formula; symmetry; system; theory; remark; ionization potential (IP) [eV]; expt.
tetragonal Cd₄HgTe₅; I-4; (1 0 0) facet, 5.1 Å film; RPBE; -; 5.05; -
B-Ta₂O₅; -; (0 0 1) facet, 13.4 Å film; optB86b-vdW; -; 8.55; -
monoclinic Cu₂SnS₃; -; (0 1 0) facet, 17.4 Å film; HSEsol; -; 5.69; Cu2SnS3 (Cc): ionisation energy = 5.18 eV (powder, photoemission yield spectroscopy)
BiSbTe₃; -; two-dimensional crystal; r²SCAN; -; 5.41; -
rhombohedral In₂SeS; R3m; two-dimensional crystal, 1 layer; LDA; doubtful; 6.39; -
trigonal Hf₃TiS₈; P-3m1; two-dimensional crystal, 1 layer; r²SCAN; -; 6.51; -
InSb; -; film, in (110) orientation,, about 12 Å thick; r²SCAN; -; 4.84; -
PbSb2O6-type SrSb₂O₆; -; (10-11) facet, 14.0 Å film; PBEsol; -; 6.85; -
Pd₂TeSe₂S; -; two-dimensional crystal; PBE; doubtful; 5.10; -
chalcopyrite AgGaS2; I-42d; (110) surface, 4.1 Å film; PBE+D3(BJ); -; 6.33; -
hexagonal diamond Sn; -; (10-10) facet, 8.0 Å film, hydrogen-capped; PBE+D3; -; 4.54; -
CaCl₂; -; film, in (111) orientation,, about 8 Å thick; PBE+D3; -; 7.34; -
1T-SnSe2; P-3m1; sheet, 1 layer; HSE06; -; 6.49; -
trigonal ScInAlN₃; P3m1; (11-20) facet, 7.9 Å film; PW91; -; 3.93; -
orthorhombic CdSn₅O₆; Pmm2; two-dimensional crystal, 2 layers; LDA; doubtful; 3.93; -
hexagonal NaSrP; P-62m; (10-10) facet, 20.0 Å film; PBEsol; -; 2.70; -
orthorhombic GeSi₃; Imm2; (0 1 0) facet, 19.2 Å film, hydrogen-capped; HSE06@PBE; -; 4.66; -
trigonal Al₂NP; P3m1; (11-20) facet, 8.7 Å film; HSE06; -; 5.50; -
rhombohedral InGaPSb; R3m; (11-20) facet, 6.3 Å film; PBEsol; -; 4.90; -
monoclinic Mo₂SeS₃; Cm; two-dimensional crystal, 1 layer; HSE06@PBE; -; 5.77; -
theta-Al₂O₃; -; (1 0 0) facet, 11.5 Å film; PBE+D3; -; 7.08; -
wurtzite GaP; P63mc; (11-20) surface, 11.6 Å film; revPBE; -; 5.37; GaP (F-43m): ionisation energy = 6 eV (approximate)
tetragonal Li₂PdH₄; I4/mmm; (1 0 1) facet, 3.7 Å film; SCAN; -; 5.89; -
wurtzite CdSe; P6₃mc; (10-10) facet, 7.4 Å film; rVV10; -; 5.63; CdSe (wurtzite, P63mc): ionisation energy = 6.62 eV (photothreshold)